First-principles data

A sheet of Pt2S3Se was studied in HLE17, where its theoretical widest DOS gap near the Fermi level E_F equals 1.702 eV and its theoretical energy gap between occupied and unoccupied states equals 1.702 eV.

A neutral Se-on-Te antisite defect (Se_Te) in Se3TeZn4 (I-42m) (simulation box of 32 atoms) was studied in PBEsol, where its theoretical widest DOS gap near the Fermi level E_F equals 1.093 eV and its theoretical energy gap between occupied and unoccupied states equals 1.093 eV.

A Sb substitutional on As (Sb_As) (next to 4 In) in As2Ga2In5P5 (Imm2) (1 out of 4) was studied in HSE06, where its theoretical widest DOS gap near the Fermi level E_F equals 0.915 eV and its theoretical energy gap between occupied and unoccupied states equals 0.915 eV.

A Te substitutional on Se (Te_Se) in Ge2S3Se (Cm) (1 out of 6) was studied in rVV10, where its theoretical widest DOS gap near the Fermi level E_F equals 0.956 eV and its theoretical energy gap between occupied and unoccupied states equals 0.956 eV.

A Ge substitutional on Al (Ge_Al) (site 2 of 4) in Al4GaIn3P8 (P3m1) (1 out of 12) was studied in r2SCAN (remark: doubtful), where its theoretical widest DOS gap near the Fermi level E_F equals 0.596 eV.

Within optB86b-vdW, a Lu substitutional on La (Lu_La) (site 3 of 3) in Cu4La4O4SSe3 (P4mm) (1 out of 8) is found to have a theoretical widest DOS gap near the Fermi level E_F of 1.604 eV and a theoretical energy gap between occupied and unoccupied states of 1.604 eV.

Within optB88-vdW, a neutral vacant Sc site (Va_Sc) in CrO4ScZn (Imma) (simulation box of 28 atoms) is found to have a theoretical widest DOS gap near the Fermi level E_F of 1.034 eV and a theoretical energy gap between occupied and unoccupied states of 0.000 eV.

Within v2-sregTM, B substituting for Be in Be2Ge2P3As (C2) (1 in 8) is found to have a theoretical widest DOS gap near the Fermi level E_F of 0.565 eV and a theoretical energy gap between occupied and unoccupied states of 0.000 eV.

An O substitutional on S (O_S) (next to 5 Ag) in Ag5Ba2LaS6 (C2/m) (1 out of 12) was studied in HSE06, where its theoretical widest DOS gap near the Fermi level E_F equals 2.329 eV and its theoretical energy gap between occupied and unoccupied states equals 2.329 eV.

In experiments on undoped Cs3Bi2Cl9 (Pnma), the optical gap is 3.28 eV (spectroscopic ellipsometry). Within HSE06, a Pb substitutional on Bi (Pb_Bi) in cesium nonachlorodibismuthate (Cs3Bi2Cl9) (P321) (1 out of 4) is found to have a theoretical widest DOS gap near the Fermi level E_F of 2.924 eV, a theoretical energy gap between occupied and unoccupied states of 0.656 eV, a cell spin magnetic moment of 1 Bohr magnetons and a maximum local spin moment of 0.209 Bohr magnetons.

Within HLE16, the neutral O self-interstitial (O_i) in CsI2K2ORb (I4mm) (simulation box of 35 atoms) is found to have a theoretical widest DOS gap near the Fermi level E_F of 2.865 eV and a theoretical energy gap between occupied and unoccupied states of 2.865 eV.

Within AM05, P3Rb2 (Fmmm) is found to have a theoretical widest DOS gap near the Fermi level E_F of 0.762 eV and a theoretical energy gap between occupied and unoccupied states of 0.762 eV.

Within GW (G0W0 from r2SCAN), Cd3Se4Zn (Pm) is found to have a theoretical widest DOS gap near the Fermi level E_F of 1.441 eV and a theoretical energy gap between occupied and unoccupied states of 1.441 eV.

Within DD-RSH-CAM, a neutral vacant F site (Va_F) in F3SeSr3 (R-3) (simulation box of 28 atoms) is found to have a theoretical widest DOS gap near the Fermi level E_F of 1.961 eV, a theoretical energy gap between occupied and unoccupied states of 1.565 eV, a cell spin magnetic moment of 1 Bohr magnetons and a maximum local spin moment of 0.021 Bohr magnetons.

As measured, undoped Cu2ZnSiSe4 (wurtz-stannite, Pmn21) has a band gap of 2.2 eV (indirect, E parallel to c, extrapolated to 0 K). A Te substitutional on Se (Te_Se) (site 3 of 3) in wurtzite-stannite copper zinc silicon selenide (1 out of 16) was studied in HSE06, where its theoretical widest DOS gap near the Fermi level E_F equals 1.695 eV and its theoretical energy gap between occupied and unoccupied states equals 1.695 eV.

A neutral Ga vacancy (site 1 of 5) in In2Ga5P6As (P1) (42-atom cell) was studied in PBEsol+D3(BJ) (remark: doubtful), where its theoretical widest DOS gap near the Fermi level E_F equals 0.978 eV.

Within HSE06+D3(BJ), a neutral Ag vacancy in AgBiSBr2 (Cmcm) (30-atom cell) is found to have a theoretical widest DOS gap near the Fermi level E_F of 1.160 eV, a theoretical energy gap between occupied and unoccupied states of 0.000 eV and a maximum local spin moment of 0.079 Bohr magnetons.

A K substitutional on Sr (K_Sr) in La2O6SnSr (R-3) (1 out of 4) was studied in r2SCAN, where its theoretical widest DOS gap near the Fermi level E_F equals 4.442 eV and its theoretical energy gap between occupied and unoccupied states equals 0.000 eV.

Within HSE06, an Au substitutional on W (Au_W) in tetragonal calcium tungstate (1 out of 8) is found to have a theoretical widest DOS gap near the Fermi level E_F of 1.322 eV, a theoretical energy gap between occupied and unoccupied states of 0.877 eV, a cell spin magnetic moment of 3 Bohr magnetons and a maximum local spin moment of 0.590 Bohr magnetons.

Within PBEsol, a P substitutional on N (P_N) (next to 1 Ge and 3 Si) in Ge2N8Si3Sn (R-3m) (1 out of 16) is found to have a theoretical widest DOS gap near the Fermi level E_F of 0.440 eV and a theoretical energy gap between occupied and unoccupied states of 0.440 eV.

Within sX-LDA, the neutral S self-interstitial (S_i) in As2Rb2SSe3 (P1) (simulation box of 32 atoms) is found to have a theoretical widest DOS gap near the Fermi level E_F of 1.904 eV and a theoretical energy gap between occupied and unoccupied states of 1.904 eV.

CdSn3Zn2O6 (Cm) was studied in r2SCAN+rVV10, where its theoretical widest DOS gap near the Fermi level E_F equals 1.742 eV and its theoretical energy gap between occupied and unoccupied states equals 1.742 eV.

Zn substituting for Al (site 1 of 4) in Al6As5Sb (Pmm2) (1 in 12) was studied in r2SCAN, where its theoretical widest DOS gap near the Fermi level E_F equals 0.938 eV and its theoretical energy gap between occupied and unoccupied states equals 0.000 eV.

Within LDA, a P substitutional on C (P_C) in Al2CS (P-4m2) (1 out of 8) is found to have a theoretical widest DOS gap near the Fermi level E_F of 0.544 eV and a theoretical energy gap between occupied and unoccupied states of 0.000 eV.

Within HSE06, Si substituting for P in Ga6N3P2As (C222) (1 in 4) is found to have a theoretical widest DOS gap near the Fermi level E_F of 0.381 eV, a theoretical energy gap between occupied and unoccupied states of 0.217 eV, a cell spin magnetic moment of 1 Bohr magnetons and a maximum local spin moment of 0.194 Bohr magnetons.

Within HSE06, a neutral N vacancy (next to 1 In and 5 Y) in YScInN3 (P4/nmm) (48-atom cell) (remark: doubtful) is found to have a theoretical widest DOS gap near the Fermi level E_F of 0.954 eV, a cell spin magnetic moment of 0.000 Bohr magnetons and a maximum local spin moment of 0.000 Bohr magnetons.

Within HSE06, a Be substitutional on Ge (Be_Ge) in pyrite-type GeN2 (Pa-3) (1 out of 16) is found to have a theoretical widest DOS gap near the Fermi level E_F of 3.643 eV and a theoretical energy gap between occupied and unoccupied states of 0.000 eV.

Within DSH, a Sn substitutional on Ga (Sn_Ga) in AlGaNiO4 (Imma) (1 out of 4) (remark: not the ground state; doubtful: the moment doesn't fit the electron count, so bands are partly filled on this k-mesh) is found to have a theoretical widest DOS gap near the Fermi level E_F of 2.952 eV, a theoretical energy gap between occupied and unoccupied states of 0.000 eV, a cell spin magnetic moment of 8 Bohr magnetons and a maximum local spin moment of 1.794 Bohr magnetons.

A neutral vacant Ge site (Va_Ge) in BeGeK2Te4 (I-4) (simulation box of 32 atoms) was studied in HSE06, where its theoretical widest DOS gap near the Fermi level E_F equals 1.578 eV and its theoretical energy gap between occupied and unoccupied states equals 1.578 eV.

A neutral vacant Te site (Va_Te) in K2LiNaTe2 (P-4m2) (simulation box of 24 atoms) was studied in GW (G0W0 from PBE), where its theoretical widest DOS gap near the Fermi level E_F equals 1.425 eV and its theoretical energy gap between occupied and unoccupied states equals 1.377 eV.

When undoped Pb3O4 (red lead, P42/mbc) is measured, the band gap is 2.14 eV. Within HSE06, Hf substituting for Pb (6-fold site) in Pb3O4 (P42/mbc) (1 in 12) is found to have a theoretical widest DOS gap near the Fermi level E_F of 2.287 eV and a theoretical energy gap between occupied and unoccupied states of 2.287 eV.

A P substitutional on O (P_O) (site 2 of 3) in huntite (C4CaMg3O12) (1 out of 24) was studied in HSE06, where its theoretical widest DOS gap near the Fermi level E_F equals 2.674 eV, its theoretical energy gap between occupied and unoccupied states equals 2.674 eV, its cell spin magnetic moment equals 1 Bohr magnetons and its maximum local spin moment equals 0.237 Bohr magnetons.